With DFT (PBEsol), we obtain for TaRb₃Te₂Po₂ (Fmm2, no. 42) (remark: doubtful) a mean clamped-ion dielectric constant of 5.541 and a directionally averaged long-wavelength refractive index of 2.354.

Calculations on niobium diarsenide (C2/m, no. 12) with DFT (r2SCAN) yield a cell length a of 9.374 Å, a b-axis length of 3.418 Å, a cell length c of 7.839 Å, a density of 7.375 g/cm3, a mean distance to the closest neighbouring atom of 2.609 Å and a lattice parameter β (conventional cell) of 119.5 °. When it is measured, a = 9.356, b = 3.383, c = 7.797 Å (powder X-ray diffraction, on the paper's own axes) and the density is 7.41 g/cm³ (monoclinic).